Simulation summary

DFT (r2SCAN) predicts that rhombohedral In7P4As3 (space group #160) (R3m configuration, 29% heteroatomic pairs) has a volume of 26.9 Å³ per atom.
hybrid DFT (HSE06) predicts that monoclinic CdAg2SiSeTe3 (space group #8) (P1 configuration, 50% heteroatomic pairs) has a volume of 30.1 Å³ per atom.
DFT (LDA) gives tetragonal In2Ni3AgZr2 (space group #115) (-1.5% uniaxial strain parallel to [001]) a density of states within about 0.2 eV of the Fermi level of 0.675 states/eV per atom.
DFT (r2SCAN) gives monoclinic Co4FeSi (space group #12) (constrained to the FeCo4Ga lattice) a net moment of 1.49 μB per atom.
Measurements on CdCu2SiS4 (low-temperature, orthorhombic, Pmn21) find a density of 4.2621 g/cm³ (X-ray density). DFT (r2SCAN) gives monoclinic CdCu2SiS4 (space group #5) a density of 4.281 g/cm³ and a mean distance to the nearest neighbour of 2.239 Å.
r²SCAN+D3(BJ) gives triclinic C4H8N10O8 (space group #2) (pressurized to 1.5 GPa) a longest distance from O to its first shell of neighbours of 1.346 Å and a change in volume of -6.344 %.
DFT-PBEsol predicts that monoclinic ZnSr2O2I2 (space group #12) (remark: doubtful) has a hole mass (harmonic mean over directions) of 0.764 m_e.
vdW-DF2 predicts that trigonal In3N2Sb (space group #157) (+2% uniaxial strain parallel to [0001]) has a density of states within about 0.4 eV of the Fermi level of 0.240 states/eV per atom.
HSE06+D3 predicts that trigonal Sn3Hf2S2Se8 (space group #156) has a volume of 25.6 Å³ per atom.
DFT (r2SCAN) predicts that orthorhombic ZrTi3C4 (space group #65) (constrained to the Ti3VC4 lattice) has a density of states within about 0.2 eV of the Fermi level of 0.126 states/eV per atom.
In the lab, unstrained PdTa2S6 (C2/m) shows a volume of 19.25 Å³/atom (diffraction). r²SCAN+D3(BJ) predicts that monoclinic PdTa2S6 (space group #12) (biaxial ε∥ = -0.75%, (001) plane) has a volume of 19.1 Å³ per atom.
DFT-PBEsol predicts that BaSn (space group Cmcm) has a mean Fermi velocity of 3.167 10⁵ m/s and an energy relative to the P63/mmc structure of -227.4 meV/atom.
hybrid DFT (HSE06) gives tetragonal CdGaFe6 (space group #123) (constrained to the Fe6GaIn lattice) (remark: doubtful: it relaxed to a cell whose proportions differ from the given one's by over 8%) a net moment of 2.19 μB per atom.
Experiment gives SmNiO3 (Pnma) a volume of 10.96 Å³/atom (diffraction). DFT-PBEsol gives cubic SmNiO3 (samarium nickelate) (space group #221) a volume of 10.4 Å³ per atom.
hybrid DFT (HSE06) gives cubic GaNbF3 (space group #221) (remark: doubtful: a missing or small moment may come from starting with too little spin, or none) a calculated band gap of 0.00 eV.
DFT-PBEsol predicts that cubic Ti7Ir (space group #225) has an energy of formation of -0.11 eV per atom.